Simulation summary

crystal & symmetry & case & theory & remark & result & experiment \\
\hline
CrMn2Se3 & C2/m & - & MACE-MPA-0 (machine-learned potential) & - & shear modulus (Hill average) 25.97 GPa; Young's modulus (Hill average) 67.89 GPa & - \\
Li2VOF3 & P41 & - & PBE+U & - & largest spin moment on one atom 1.930 μB & - \\
tungsten sulfoselenide (WSeS) & P-6m2 & -1.2% biaxial strain parallel to (0001) & PBE+D3(BJ) & - & volume 18 Å³/atom & - \\
CoCu & P3m1 & - & WC & - & density of states within about 0.2 eV of the Fermi level 0.713 states/eV per atom; spin polarisation near the Fermi level -51.85 %; largest spin moment on one atom 1.649 μB & - \\
Ga2AlAsSb2 & Imm2 & - & DFT (r2SCAN) & - & volume 27 Å³/atom & - \\
α-scandium & - & under an applied pressure of 1.5 GPa & MACE-MPA-0 (machine-learned potential) & - & lowest optical phonon at the zone centre (negative if imaginary) 141.6 cm⁻¹ & - \\
hydrophilite (calcium chloride) & - & - & DFT (PBEsol) & - & mean electronic relative permittivity 2.854; long-wavelength refractive index (mean over directions) 1.689 & refractive index = 1.52 (at 589 nm, 298 K) \\
Ca2FeO3Cl & - & sheet, +2% biaxial strain in its plane & DFT (PBEsol) & - & largest spin moment on one atom 3.287 μB & - \\
Ir4AlGa3 & Im-3m & - & DFT (PBEsol) & - & volume 14 Å³/atom & - \\
cubic perovskite potassium tantalate & - & +1.6% biaxial strain parallel to (111) & revPBE & doubtful & hole mass (harmonic mean over directions) 1.512 m_e & - \\
strontium titanate (SrTiO3) & Imma & - & RPBE & - & volume 12 Å³/atom & SrTiO3 (Pm-3m): volume = 11.85 Å³/atom (diffraction) \\
rock salt lead selenide & - & relaxed from R3m & r²SCAN+rVV10+SOC & - & energy relative to the Cmcm structure -25.17 meV/atom & - \\
HfSi2C3 & P3m1 & - & DFT-LDA & - & formation energy -0.1 eV/atom & - \\
Pt3CoSi4 & Pm & - & PET-OMat-S (machine-learned potential) & - & shear modulus (Hill average) 75.44 GPa; Young's modulus (Hill average) 198.7 GPa & - \\
Hf2ZrTi3H6 & Pm & +1.2% uniaxial strain along [001] & SevenNet-0 (machine-learned potential) & - & energy relative to the unstrained cell 0.609 meV/atom; uniaxial stress, positive in tension 1.419 GPa & - \\
Sn2GeSi & C2/m & - & WC & doubtful: it includes the strain energy of another functional's geometry & formation energy 0.1 eV/atom & - \\
Sn4S5Se3 & R3m & - & DFT (PBEsol) & - & volume 24 Å³/atom & - \\
In2GaP3 & Imm2 & - & PBE0@PBE & - & computed smallest direct gap 2.272 eV & - \\
wurtzite BP & P63mc & - & HSE06@PBE & - & computed band gap 1.8 eV & BP (adamantine, F-43m): band gap = 2.0 eV (300 K) \\
AgLaO2 & R-3m & at the lattice parameters of KLaO2 & DFT-LDA & - & mean distance to the nearest neighbour 2.522 Å; mean distance from the Ag site to its 6 nearest neighbours 2.790 Å & - \\
GeZrO4 & P21/c & - & rigid-ion Morse (force field) & - & shear modulus (Hill average) 135.3 GPa; Young's modulus (Hill average) 346.7 GPa; energy relative to the P-4m2 structure -409.9 meV/atom & - \\
β-LaSc3B4O12 & R32 & uniaxial strain ε = -2% along [1-100] & DFT (PBE) & - & computed band gap 4.4 eV & - \\
CaCu5-type SrCu5 & P6/mmm & - & DFT (r2SCAN) & - & lattice constant a 5.244 Å; lattice constant c 3.968 Å; density 7.125 g/cm³; mean distance to the nearest neighbour 2.584 Å; shortest distance from Cu to its first shell of neighbours 2.495 Å; longest distance from Cu to its first shell of neighbours 2.622 Å & a = 5.261, c = 4.058 Å (diffraction) \\
CsHClF & Ima2 & -1% biaxial strain parallel to (010) & HSE06@PBE & - & computed smallest direct gap 6.663 eV & - \\